Calculated properties

With PBEsol, we obtain for Hf4CoNi3Ge4 [I-42m] (-1% biaxial strain in the (001) plane) a calculated bandgap energy of 0.00 eV.

With PBEsol+DMFT, we obtain for Fe2BiO [I41/amd] a calculated bandgap energy of 0.00 eV.

With HSE06, we obtain for Ir₇Fe [Fm3̄m, cubic] a calculated bandgap energy of 0.00 eV.

Calculations on Cd5SeTe4 [I-4] (+2.25% shear strain between [110] and [001]) with PBEsol yield a calculated bandgap energy of 0.53 eV. Experimentally, unstrained Cd5SeTe4 (alloy, F-43m) has a band gap of 1.43 eV (photoluminescence).

Calculations on AuSrO₂ [C2/m, monoclinic] (uniaxial strain ∥ [010]: -1.5%, transverse dimensions constant) with WC yield a calculated bandgap energy of 1.28 eV.

Calculations on Ir₂Au₃PtFe₂ [Pmmm, orthorhombic] with optB88-vdW yield a calculated bandgap energy of 0.00 eV.

With r2SCAN, we obtain for Zn₂CaO₃ [Immm, orthorhombic] (at 10 GPa) a calculated bandgap energy of 1.96 eV.

With v2-sregTM, we obtain for FeMoV₆ [P4/mmm, tetragonal] ((001) in-plane biaxial strain of +1.6%) a calculated bandgap energy of 0.00 eV.

Calculations on TiMnSb [P4/nmm] with M11-L yield a calculated bandgap energy of 0.00 eV.

Calculations on ordered RbPbAs₀.₅P₀.₅ [R3m, rhombohedral] with r2SCAN50 yield a calculated bandgap energy of 1.98 eV.

With GW (G₀W₀@HSE06), we obtain for In₂MgSe₂Te₂ [C2, monoclinic] ((001) in-plane biaxial strain of -3.6%, no out-of-plane cell relaxation) a calculated bandgap energy of 2.23 eV.

With HSE06, we obtain for scheelite-type VScO₄ [I4₁/a, tetragonal] ((001) in-plane biaxial strain of +0.5%) a calculated bandgap energy of 4.07 eV. In experiments on unstrained VScO4 (I41/amd), the optical gap is 3.49 eV (77 K, lowest band of the luminescence excitation spectrum).

With PBEsol, we obtain for Pt₅Rh [Cmmm, orthorhombic] a calculated bandgap energy of 0.00 eV.

With HSE06, we obtain for Y2CuZn4Ga3 [P-4m2] (-2% biaxial strain in the (100) plane) a calculated bandgap energy of 0.00 eV.

With HSE06, we obtain for ordered Ag₂CdSi₀.₅Ge₀.₅S₄ [Pm, monoclinic] a calculated bandgap energy of 2.06 eV.

Calculations on GaCoRuNb [F4̄3m, cubic] (same cell size and shape as NbRuCoAl) with r2SCAN yield a calculated bandgap energy of 0.00 eV.